MACE-MPA-0 (machine-learned potential) gives In3Na5O4 (space group Cmmm) a bulk modulus of 38 GPa. rev-vdW-DF2 gives cubic BAs (space group F-43m) a bulk modulus of 134 GPa. In the lab, it shows a bulk modulus of 142 GPa (cubic, single crystal). DFT-PBEsol predicts that L12 NbIr₃ has a bulk modulus of 349 GPa. SevenNet-0 (machine-learned potential) predicts that VHf₂TaO₈ (space group Cmm2) has a bulk modulus of 190 GPa. GFN1-xTB (tight binding) gives TaSi₄Ge₅ (space group I4̄m2) a bulk modulus of 78 GPa. PET-OMat-S (machine-learned potential) gives Sn2Cd2Se3Te (space group Pmmm) a bulk modulus of 48 GPa. optB86b-vdW gives NbTaC2 (space group P4/mmm) a bulk modulus of 321 GPa. DFT (LDA) gives Hg₅S₄Te (space group I4̄m2) a bulk modulus of 60 GPa. PET-OMat-S (machine-learned potential) predicts that Sc₃GaAl₂N₆ (space group P3m1) has a bulk modulus of 154 GPa. PET-MAD-S 1.6 (machine-learned potential) predicts that LaSc₂S₄I (space group P4/mmm) has a bulk modulus of 50 GPa. MACE-MPA-0 (machine-learned potential) gives NdGaGe (space group P-6m2) (remark: not the ground state) a bulk modulus of 71 GPa. MACE-MPA-0 (machine-learned potential) predicts that In₄AlN₅ (space group R3̄m) has a bulk modulus of 187 GPa. DFT-PBE predicts that YAlO3 (space group R32) has a bulk modulus of 171 GPa. Measurements on YAlO3 (Pnma) find a bulk modulus of 192 GPa (isothermal equation of state from diffraction to 8.8 GPa). PBE+D3(BJ) gives HfSTe (space group P63mc) a bulk modulus of 35 GPa. DFT-r2SCAN gives wurtzite AlSb (space group P6₃mc) a bulk modulus of 56 GPa. In experiments on AlSb (zincblende, F-43m), the bulk modulus is 58 GPa. DFT-PBE predicts that Y2GeSiO7 (space group Cm) (on the lattice of La2GeSiO7) has a bulk modulus of 71 GPa. MACE-MPA-0 (machine-learned potential) gives CoRu3Si8 (space group Pmmm) (remark: doubtful: it relaxed to a cell whose proportions differ from the given one's by over 8%) a bulk modulus of 175 GPa. MACE-MPA-0 (machine-learned potential) predicts that NiCuAl (space group P3m1) has a bulk modulus of 131 GPa. rev-vdW-DF2 gives WTaTe₄ (space group P6̄m2) a bulk modulus of 39 GPa. DFT-PBE predicts that R8 Si (space group R-3) has a bulk modulus of 80 GPa. Measurements on Si (R-3) find a bulk modulus of 108 GPa (Si-XII (r8), pressure derivative fixed at 5, compression). SevenNet-l3i5 (machine-learned potential) gives Zn₂Al₂O₅ (space group P6₃/mmc) a bulk modulus of 174 GPa. PET-MAD-S 1.6 (machine-learned potential) predicts that HfGeSi₄N₈ (space group R3m) has a bulk modulus of 256 GPa. DFT-PBEsol predicts that MgCr2O4 (space group Fd-3m) (on the lattice of MgTi2O4) has a bulk modulus of 158 GPa. Experiment gives unstrained MgCr2O4 (spinel, Fd-3m) a bulk modulus of 189 GPa. MACE-MPA-0 (machine-learned potential) gives Ca₄AsBiO (space group I4mm) a bulk modulus of 45 GPa.